At the DFT (LDA) level, Fe₂PbO₄ (No. 9) shows a magnetic moment per atom of 0.00 μ_B/atom.
According to WC, TaTiO4 (Cmmm) (-0.75% biaxial strain in the (100) plane) has a magnetic moment per atom of 0.10 μ_B/atom.
At the SCAN level, NiAs-type CrSb (under biaxial strain of +2.4% in the (101̄0) plane) shows a magnetic moment per atom of 1.53 μ_B/atom.
At the revPBE level, Fe₆NbGe₆ (No. 191) (ferromagnetic (0001) sheets with alternating magnetization) shows a magnetic moment per atom of 0.00 μ_B/atom.
According to PBE+U, CrLi₂F₅ (No. 15) has a magnetic moment per atom of 0.38 μ_B/atom.
At the DFT (LDA) level, a 2D form of MnBr₂ (remark: not the ground state) shows a magnetic moment per atom of 1.67 μ_B/atom.
According to DFT-PBEsol, Al₂Fe₆C (No. 123) has a magnetic moment per atom of 1.09 μ_B/atom.
According to PBE+U, Y2Ni2O5 (Pbam) has a magnetic moment per atom of 0.00 μ_B/atom.
At the SCAN level, NbVO₄ (No. 7) shows a magnetic moment per atom of 0.33 μ_B/atom.
At the DFT-PBE level, MnCoLuO₄ (No. 160) (under biaxial strain of -4.5% in the (0001) plane) shows a magnetic moment per atom of 0.95 μ_B/atom.
According to rev-vdW-DF2, BiCoO2S (Pmm2) (at 3 GPa) has a magnetic moment per atom of 0.00 μ_B/atom.
According to DFT (LDA), MnFe3B4 (Pm) has a magnetic moment per atom of 0.64 μ_B/atom.
According to DFT-PBE, Fe₅Sc₂C₄ (No. 55) has a magnetic moment per atom of 0.01 μ_B/atom.
At the DFT-PBEsol level, NbCrN2 (P4/mmm) (+1.5% uniaxial strain along [100]) shows a magnetic moment per atom of 0.59 μ_B/atom.
At the DFT (LDA) level, MnFe₃ (No. 123) shows a magnetic moment per atom of 1.74 μ_B/atom.
At the DFT (LDA) level, VCaSrO₄ (No. 107) shows a magnetic moment per atom of 0.12 μ_B/atom.
According to PBE+U, Al₃Cd₆Eu₂ (No. 167) has a magnetic moment per atom of 0.00 μ_B/atom.
At the DFT-PBE level, NiMn₃LuB (No. 191) shows a magnetic moment per atom of 1.04 μ_B/atom.
According to DFT-r2SCAN, NiPdCoRu (No. 47) has a magnetic moment per atom of 1.36 μ_B/atom.
At the DFT-r2SCAN level, Ag₂Ni₆LiF₁₈ (No. 150) shows a magnetic moment per atom of 0.11 μ_B/atom.
At the PBEsol+U level, CoCaF₄ (No. 65) shows a magnetic moment per atom of 0.50 μ_B/atom.
At the DFT (LDA) level, VMo₃S₈ (No. 187) (under biaxial strain of -4.5% in the (0001) plane) shows a magnetic moment per atom of 0.00 μ_B/atom.
According to DFT (LDA), a 2D form of CuFeO₄ has a magnetic moment per atom of 0.39 μ_B/atom.
According to DFT-PBEsol, L12 Ni₃Mn (No. 221) (under biaxial strain of -0.5% in the (111) plane) has a magnetic moment per atom of 1.12 μ_B/atom. Experimentally, unstrained Ni3Mn (Cu3Au type, Pm-3m) has a saturation moment per atom of 1.1 μB (0 K, ordered state).
At the DFT-PBE level, MnO (No. 166) (under biaxial strain of -3% in the (0001) plane) shows a magnetic moment per atom of 0.00 μ_B/atom.
At the DFT-PBE level, PtPd₂Fe (No. 47) shows a magnetic moment per atom of 0.98 μ_B/atom.
According to DFT-r2SCAN, Ni₇Co₂Fe₃ (No. 115) (under biaxial strain of +2.4% in the (001) plane) has a magnetic moment per atom of 1.41 μ_B/atom.
At the PBE+U level, ScSb₂CoO₆ (No. 15) shows a magnetic moment per atom of 0.00 μ_B/atom.
According to DFT-r2SCAN, Co₃Mn₂O₈ (No. 64) has a magnetic moment per atom of 0.54 μ_B/atom.
According to RPBE, FeLiPO₄ (No. 82) has a magnetic moment per atom of 0.57 μ_B/atom. In experiments on FeLiPO4 (orthorhombic olivine, Pnma), the saturation moment per atom is 0.6286 μB (single crystal, in a saturating field, 5 K, pulsed-field magnetization).
According to DFT-r2SCAN, RuMnAs (No. 189) (at 6 GPa) has a magnetic moment per atom of 1.35 μ_B/atom. When RuMnAs (P-62m) at ambient pressure is measured, the net moment is 1.32 μB/atom (from the saturation magnetisation).
According to DFT-PBE, TiMoRuCo (Pmmm) (on the lattice of WMoRuCo) has a magnetic moment per atom of 0.00 μ_B/atom.